{"formula": "Pd(001) on HfO2(−111) (baddeleyite structure)", "xc": "r2SCAN+rVV10", "remark": "this method failed a lab check: a work of adhesion's change between two substrates", "interfacial work of separation [J/m^2]": 1.36, "metal–substrate work of adhesion Wa (not exceeding 2σ_metal) [J/m^2]": 1.36, "contact angle [degrees]": 110}
{"formula": "La3YO6", "sg": "R-3", "case": "(0001) face", "xc": "r2SCAN", "E_surf [J/m^2]": 1.04}
{"formula": "P3121 GeO2(10-10) on R-3 MgPdF6(0001)", "xc": "r2SCAN+rVV10 with HSE06 band edges", "VBM of the film relative to the substrate [eV]": 0.802, "CBM of the film relative to the substrate [eV]": 2.00}
{"formula": "thorium disilicide", "sg": "P6/mmm", "xc": "r2SCAN", "mean atomic volume [Å³/atom]": 20.4, "experimental value": "volume 19.35 Å³/atom (diffraction)"}
{"formula": "MoFeP", "sg": "Pnma", "xc": "r2SCAN", "bulk modulus K [GPa]": 284}
{"formula": "hexagonal MoS2(0001) with a Pd3Te2(110) overlayer", "xc": "r2SCAN+rVV10 with HSE06 band edges", "remark": "this method failed a lab check: a barrier's change between two metals on one substrate", "Schottky barrier Φn [eV]": 0.529, "Schottky barrier Φp [eV]": 0.918}
{"formula": "ScSe(100) on top of CaPtF6(11-20)", "xc": "r2SCAN+rVV10", "remark": "this method failed a lab check: work of separation", "interfacial work of separation [J/m^2]": 5.13}
{"formula": "RbSmO2(10-11) on top of MgTe2(110)", "xc": "r2SCAN+rVV10 with HSE06 band edges", "remark": "4f levels left out", "VBM of the film relative to the substrate [eV]": -1.00, "CBM of the film relative to the substrate [eV]": 2.14}